First-principles data

Within r2SCAN, ordered In0.2Ga0.8As (I-4) is found to have a transverse speed of sound in a polycrystal of 2.836 km/s and an elastic Debye temperature of 325.7 K.

Within HSE06@PBE, tetragonal perovskite SrZrO3 is found to have a computed smallest direct gap of 5.616 eV.

Within PBE+D4, Cu4In (P-6m2) (on the lattice of Ag4In) is found to have a density of states within about 0.2 eV of the Fermi level of 0.392 states/eV per atom.

Within PET-OMAD-S (machine-learned potential), ordered Zr0.5Ti0.5N (P-6m2) (-1.5% biaxial strain parallel to (0001)) is found to have an energy relative to the unstrained cell of 8.315 meV/atom and a mean in-plane stress, positive in tension of -8.499 GPa.

Within PBEsol, ordered Ba0.75Sr0.25Te (Pm-3m) (uniaxial strain ε = -2% along [110]) is found to have a lowest optical phonon at the zone centre (negative if imaginary) of 39.09 cm⁻¹, a mean electronic relative permittivity of 6.301 and a long-wavelength refractive index (mean over directions) of 2.510.

Cd4PTe2Br (Pmm2) (uniaxial strain ε = +2.4% along [100]) was studied in GLLB-SC, where its mean electron mass equals 0.11 electron masses.

ordered Ge0.25Si0.75O2 (P-4m2) (under 6 GPa pressure) was studied in rigid-ion Morse (force field), where its volume equals 17.2 Å³ per atom.

Within RPBE, TiSi (Cmmm) (+1.5% biaxial strain in the (010) plane) is found to have a lowest optical phonon at the zone centre (negative if imaginary) of 139.9 cm⁻¹.

Within PET-OMat-S (machine-learned potential), Ta3W2C5 (C2/m) is found to have a bulk modulus of 323 GPa.

Within rSCAN, a two-dimensional crystal of Nb2CO2 is found to have a work function of 5.89 eV.

Within r2SCAN, Ga4As3Bi (Pmm2) (+1.5% biaxial strain parallel to (001)) is found to have a longest distance from As to its first shell of neighbours of 2.506 Å and a strain normal to the (001) plane of -1.330 %.

Re2MoO9 (Cmmm) (under 9 GPa pressure) was studied in MACE-MPA-0 (machine-learned potential), where its volume equals 14.5 Å³ per atom.

Within Stillinger-Weber (force field), 8H-ZnS (-1.5% biaxial strain parallel to (10-10)) is found to have a volume of 19.5 Å³ per atom. As measured, unstrained ZnS (8-layer polytype, P63mc) has a volume of 19.71 Å³/atom (diffraction).

Within PET-OMat-S (machine-learned potential), tetragonal WSi2 (uniaxial strain ε = -2% along [001]) is found to have a lowest optical phonon at the zone centre (negative if imaginary) of 255.8 cm⁻¹.

InAl2P3 (P3m1) (uniaxial strain ε = +1% along [1-100]) was studied in MACE-MPA-0 (machine-learned potential), where its energy relative to the unstrained cell equals 0.753 meV/atom and its uniaxial stress, positive in tension equals 1.074 GPa.

Within PBE, ordered Ga0.5Al0.5P (P-4m2) (with the lattice vectors of GaAlAs2) is found to have an elastic constant C33 of 87.61 GPa and an elastic constant C44 of 50.31 GPa.

Co2FeAl (Cmmm) was studied in LDA, where its net moment equals 1.25 μB per atom. As measured, Co2FeAl (Fm-3m) has a saturation moment per atom of 1.38 μB.

Within WC, Pb4C3Ge (R3m) (remark: doubtful: it includes the strain energy of another functional's geometry) is found to have an energy of formation of 1.29 eV per atom.

Co5Ag2Cu (P3m1) (-2.25% biaxial strain parallel to (0001)) was studied in MACE-MPA-0 (machine-learned potential), where its energy relative to the unstrained cell equals 15.21 meV/atom and its mean in-plane stress, positive in tension equals -8.775 GPa.

Within PBEsol, Ti3GeO8 (P3m1) (+2% biaxial strain in the (11-20) plane, other dimensions held) is found to have a computed band gap of 3.34 eV.

Within r2SCAN, InSn3 (Fm-3m) (uniaxial strain ε = +0.8% along [111]) is found to have a lattice constant a of 7.582 Å, a density of 7.177 g/cm³, a mean distance to the nearest neighbour of 3.273 Å, a shortest distance from Sn to its first shell of neighbours of 3.271 Å, a longest distance from Sn to its first shell of neighbours of 3.319 Å and a mean transverse strain of -0.418 %.

Within PBEsol, ordered In0.2Ga0.8As0.5Sb0.5 (Cm) (-1% biaxial strain parallel to (001)) is found to have a lattice constant a of 34.23 Å, a lattice constant b of 4.190 Å, a lattice constant c of 7.370 Å, a density of 5.575 g/cm³, a mean distance to the nearest neighbour of 2.512 Å and a shortest distance from As to its first shell of neighbours of 2.417 Å.

cinnabar HgTe (P3121) (at 1 GPa) was studied in MACE-MPA-0 (machine-learned potential) (remark: without LO-TO splitting), where its top optical phonon equals 164 cm⁻¹. As measured, HgTe (zinc blende, F-43m) has a highest zone-centre phonon of 116 cm⁻¹ (film, 1.5 K, resonant Raman scattering).

Sc3GaO6 (R3) was studied in vdW-DF (remark: doubtful), where its hole mass (harmonic mean over directions) equals 1.605 m_e.